Simulation summary

PBEsol run on Ca3Mg2Cu2P4 [No. 164], V_Cu^{×}, periodic cell with 33 atoms finished: computed largest spacing between adjacent energy levels near the Fermi level = 0.294 eV, computed occupied-unoccupied gap = 0.000 eV
PBEsol run on LiZrPdAl [F-43m], Ta substituting for Zr, 1 in 8 finished: computed largest spacing between adjacent energy levels near the Fermi level = 0.906 eV, computed occupied-unoccupied gap = 0.000 eV
HSE06 run on AgCd2AlSe4 [I-42m], neutral Kr interstitial, 32-atom cell finished: computed largest spacing between adjacent energy levels near the Fermi level = 1.358 eV, computed occupied-unoccupied gap = 1.358 eV
HSE06 run on chalcopyrite-type zinc silicon diphosphide, Ru_Si, 6.25% Ru doping finished: computed largest spacing between adjacent energy levels near the Fermi level = 1.669 eV, computed occupied-unoccupied gap = 1.669 eV [observed: undoped ZnSiP2 (I-42d): band gap = 2.08 eV (300 K, pseudodirect, reflectance spectra)]
rVV10 run on melilite-type distrontium magnesium disilicate, Lu_Sr, 1-in-8 replacement finished: computed largest spacing between adjacent energy levels near the Fermi level = 4.270 eV, computed occupied-unoccupied gap = 0.000 eV [observed: undoped Sr2MgSi2O7 (P-421m): optical gap = 7.29 eV (powder, 10 K, host exciton peak in synchrotron VUV excitation spectrum)]
PBEsol run on MgO2 [Pa-3], Ru substituting for Mg, 1 in 8 (remark: doubtful) finished: computed largest spacing between adjacent energy levels near the Fermi level = 0.785 eV [observed: MgO2 (Pa-3): optical gap = 4.41 eV (nanostructure, UV-Vis absorption)]
N12 run on CdHg2Zn3Te6 [Cm] finished: computed largest spacing between adjacent energy levels near the Fermi level = 0.298 eV, computed occupied-unoccupied gap = 0.298 eV
HSE06 run on ZnHfN2 [No. 122], Hf_Zn^{×}, periodic cell with 32 atoms (remark: doubtful: the moment doesn't fit the electron count, so bands are partly filled on this k-mesh) finished: computed largest spacing between adjacent energy levels near the Fermi level = 2.595 eV, computed occupied-unoccupied gap = 0.000 eV, M_tot per cell = 1.75 Bohr magnetons, largest local spin magnetic moment μ_spin = 0.127 Bohr magnetons